Computed values

Crystal, Space group, Case, Functional, Remark, Result, measured
CsH4KPd, No. 119, "neutral vacancy on the H sublattice, 56-atom cell", PBEsol0, doubtful, calculated maximum bandgap in the neighbourhood of the Fermi energy 2.221 eV, -
AlN4Sc3, No. 10, "neutral vacancy on the N sublattice (site 4 of 6), 32-atom cell", r2SCAN+D3(BJ), -, calculated maximum bandgap in the neighbourhood of the Fermi energy 0.273 eV; calculated energy gap between occupied and unoccupied states 0.000 eV, -
C2LiLuO6, No. 148, "Y-on-Lu substitution, 1 in 4", HSE12, -, calculated maximum bandgap in the neighbourhood of the Fermi energy 7.125 eV; calculated energy gap between occupied and unoccupied states 7.125 eV, -
CdO (cadmium(II) oxide), No. 223, "neutral vacancy on the O sublattice, 24-atom cell", hybrid DFT (HSE06), -, calculated maximum bandgap in the neighbourhood of the Fermi energy 1.970 eV; calculated energy gap between occupied and unoccupied states 1.970 eV, "undoped CdO (Fm-3m): optical gap = 2.1 eV (mostly optical gaps, may exceed electronic gap)"
CaO3Pd, No. 63, "neutral vacancy on the Ca sublattice, 30-atom cell", DFT (r2SCAN), -, calculated maximum bandgap in the neighbourhood of the Fermi energy 0.764 eV; calculated energy gap between occupied and unoccupied states 0.000 eV, -
BaZrO3 (BZO), No. 167, "Sb-on-Zr substitution, 1 in 6", DSH, -, calculated maximum bandgap in the neighbourhood of the Fermi energy 3.420 eV; calculated energy gap between occupied and unoccupied states 2.084 eV; M_tot per cell 1 μB; maximum site-projected spin moment 0.231 μB, "undoped BaZrO3 (cubic perovskite, Pm-3m): band gap = 4.74 eV (UV-visible transmittance)"
NOTa, No. 12, -, WC, -, calculated maximum bandgap in the neighbourhood of the Fermi energy 2.058 eV; calculated energy gap between occupied and unoccupied states 2.058 eV, "band gap = 2.03 eV (powder, optical)"
geikielite (magnesium metatitanate), No. 148, "Ga-on-Ti substitution, 1 in 8", DFT-PBEsol, -, calculated maximum bandgap in the neighbourhood of the Fermi energy 3.585 eV; calculated energy gap between occupied and unoccupied states 0.000 eV, "undoped MgTiO3 (geikielite, R-3): band gap = 3.7 eV"
HfPt2Se3Te3, No. 8, "S-on-Te substitution (site 3 of 3), 1 in 12", B3PW91, "doubtful: the cells may differ in a second way, such as a distortion that only some of them made, so their differences needn't come from the stated change", calculated maximum bandgap in the neighbourhood of the Fermi energy 0.913 eV; calculated energy gap between occupied and unoccupied states 0.913 eV, -
CuAu-ordered copper indium sulfide, No. 115, "Re-on-In substitution, 1 in 8", B3LYP, doubtful, calculated maximum bandgap in the neighbourhood of the Fermi energy 1.059 eV, "undoped CuInS2 (chalcopyrite): band gap = 1.5 eV (direct, rounded value)"
Cu3S2Te2V, No. 35, -, HSEsol, -, calculated maximum bandgap in the neighbourhood of the Fermi energy 1.250 eV; calculated energy gap between occupied and unoccupied states 1.250 eV, -
AgCNS, No. 58, "Se-on-S substitution, 25% Se", r2SCAN+D4, -, calculated maximum bandgap in the neighbourhood of the Fermi energy 2.589 eV; calculated energy gap between occupied and unoccupied states 2.589 eV, "AgCNS (C2/c): band gap = 3.4 eV (powder, nanostructure, diffuse reflectance)"
AgGaO4Zn2, No. 121, "Mg-on-Ag substitution, 1 in 4", hybrid DFT (HSE06), -, calculated maximum bandgap in the neighbourhood of the Fermi energy 1.337 eV; calculated energy gap between occupied and unoccupied states 0.000 eV, -
CuSeTl, No. 129, -, hybrid DFT (HSE06), -, calculated maximum bandgap in the neighbourhood of the Fermi energy 0.427 eV; calculated energy gap between occupied and unoccupied states 0.427 eV, "CuSeTl (P4/nmm): band gap = 0.56 eV (polycrystal, doped, Arrhenius fit of Hall carrier density)"
scheelite-type barium molybdate, No. 88, "Co-on-Mo substitution, 1 in 4", DFT-PBEsol, doubtful, calculated maximum bandgap in the neighbourhood of the Fermi energy 1.467 eV, "undoped BaMoO4 (scheelite, I41/a): optical gap = 4.47 eV (powder, ball-milled 30 min at 850 rpm, crystallite size 27 nm, UV-Vis absorption)"
chalcopyrite cadmium tin phosphide, No. 122, -, vdW-DF-cx, -, calculated maximum bandgap in the neighbourhood of the Fermi energy 0.336 eV; calculated energy gap between occupied and unoccupied states 0.336 eV, "band gap = 1.17 eV (chalcopyrite, direct, lowest interband transition A)"
InN4Sc3, No. 139, "Si-on-In substitution, 1 in 4", DFT (r2SCAN), -, calculated maximum bandgap in the neighbourhood of the Fermi energy 0.948 eV; calculated energy gap between occupied and unoccupied states 0.000 eV, -
Ca2N4SnZr, No. 10, "In-on-Ca substitution (site 2 of 2), 1 in 8", AM05, -, calculated maximum bandgap in the neighbourhood of the Fermi energy 1.141 eV; calculated energy gap between occupied and unoccupied states 0.000 eV, -
AlCuMg2Se4, No. 121, "Bi-on-Mg substitution, 1 in 8", hybrid DFT (HSE06), -, calculated maximum bandgap in the neighbourhood of the Fermi energy 1.568 eV; calculated energy gap between occupied and unoccupied states 0.368 eV; M_tot per cell 1 μB; maximum site-projected spin moment 0.307 μB, -
Sn3O4 (tritin tetroxide), No. 14, "Mo-on-Sn substitution (3-fold site), 1 in 12", HISS, -, calculated maximum bandgap in the neighbourhood of the Fermi energy 0.634 eV; calculated energy gap between occupied and unoccupied states 0.289 eV; M_tot per cell 2 μB; maximum site-projected spin moment 1.551 μB, "Sn3O4 (P21/c): band gap = 2.61 eV (nanostructure, diffuse reflectance)"
α-cristobalite silicon dioxide, No. 92, -, GW (G₀W₀@r2SCAN), -, calculated maximum bandgap in the neighbourhood of the Fermi energy 8.808 eV; calculated energy gap between occupied and unoccupied states 8.808 eV, "SiO2 (quartz, P3121): band gap = 9.0 eV (approximate)"
CdCu2S2SiTe2, No. 5, "Sb-on-Te substitution, 1 in 8", DFT-PBEsol, -, calculated maximum bandgap in the neighbourhood of the Fermi energy 0.539 eV; calculated energy gap between occupied and unoccupied states 0.000 eV, -
Pb8SSe7, No. 47, "neutral S antisite on the Se site (site 3 of 4), 32-atom cell", hybrid DFT (HSE06), -, calculated maximum bandgap in the neighbourhood of the Fermi energy 0.790 eV; calculated energy gap between occupied and unoccupied states 0.790 eV, -
pyrite-type GeN2, Pa-3, "Cl substituting for Ge, 1 in 8", r2SCAN0, "doubtful: the moment doesn't fit the electron count, so bands are partly filled on this k-mesh", calculated maximum bandgap in the neighbourhood of the Fermi energy 1.184 eV; calculated energy gap between occupied and unoccupied states 0.000 eV; M_tot per cell 0.750 μB; maximum site-projected spin moment 0.306 μB, -